rorisite (CaClF), +3% biaxial strain in the (001) plane
functional: PET-OMat-S (machine-learned potential)
V/N: 18.0 Å³/atom
measured: unstrained CaClF (P4/nmm): volume = 17.23 Å³/atom (diffraction)

Cd2S3Zn in Imm2, no. 44
functional: DFT-PBE
V/N: 23.8 Å³/atom